Simulation summary

With r2SCAN, we obtain for W2B (space group I4/mcm) a lattice constant a of 5.559 Å, a lattice constant c of 4.761 Å, a density of 17.09 g/cm³, a mean distance to the nearest neighbour of 2.382 Å, a shortest distance from W to its first shell of neighbours of 2.382 Å and a longest distance from W to its first shell of neighbours of 3.039 Å. Experiment gives it a = 5.56 Å (tI12) and a density of 17.13 g/cm³ (X-ray density).

With r²SCAN+D3(BJ), we obtain for C₂₄H₂₈N₂O₄ (space group C2/c, #15) (under an applied pressure of 1 GPa) a lattice constant a of 24.73 Å, a lattice constant b of 5.340 Å, a lattice constant c of 17.94 Å, a density of 1.398 g/cm³, a mean distance to the nearest neighbour of 1.146 Å and a shortest distance from H to its first shell of neighbours of 1.023 Å. Experimentally, C24H28N2O4 (C2/c) has a = 25.558, b = 5.754, c = 18.256 Å (single crystal, 173 K, single-crystal X-ray diffraction, on the paper's own axes).

With HSE06+D3, we obtain for C₁₈H₁₂P₄ (space group P1̄, #2) (under an applied pressure of 1 GPa) a lattice constant a of 5.366 Å, a lattice constant b of 7.860 Å, a lattice constant c of 10.04 Å, a density of 1.445 g/cm³, a mean distance to the nearest neighbour of 1.200 Å and a shortest distance from C to its first shell of neighbours of 1.080 Å.

Calculations on TiMo2Al2 (space group P4/mbm) (-3.6% biaxial strain in the (110) plane) with r2SCAN yield a lattice constant a of 6.713 Å, a lattice constant c of 3.269 Å, a density of 6.633 g/cm³, a mean distance to the nearest neighbour of 2.487 Å, a shortest distance from Al to its first shell of neighbours of 2.370 Å and a longest distance from Al to its first shell of neighbours of 2.686 Å.

Calculations on CaVCrB₆ (space group Imm2, #44) (-0.8% isotropic strain within the (001) plane) with r2SCAN yield a lattice constant a of 3.029 Å, a lattice constant b of 6.633 Å, a lattice constant c of 8.312 Å, a density of 4.135 g/cm³, a mean distance to the nearest neighbour of 1.955 Å and a shortest distance from V to its first shell of neighbours of 2.149 Å.

With PBEsol, we obtain for Fe₃Co₃Pt₂ (space group Fmmm, #69) a lattice constant a of 7.253 Å, a lattice constant b of 7.290 Å, a lattice constant c of 7.291 Å, a density of 12.66 g/cm³, a mean distance to the nearest neighbour of 2.571 Å and a shortest distance from Fe to its first shell of neighbours of 2.571 Å.

Calculations on VMnFeGa (space group F4̄3m, #216) with PBEsol yield a lattice constant a of 5.686 Å, a density of 8.363 g/cm³, a mean distance to the nearest neighbour of 2.462 Å, a shortest distance from Mn to its first shell of neighbours of 2.462 Å and a longest distance from Mn to its first shell of neighbours of 2.462 Å.

Calculations on Mo₃S₂Se₂Te₂ (space group P3m1, #156) with r²SCAN+D3(BJ) yield a lattice constant a of 3.325 Å, a lattice constant c of 20.36 Å, a density of 6.516 g/cm³ and a mean distance to the nearest neighbour of 2.553 Å.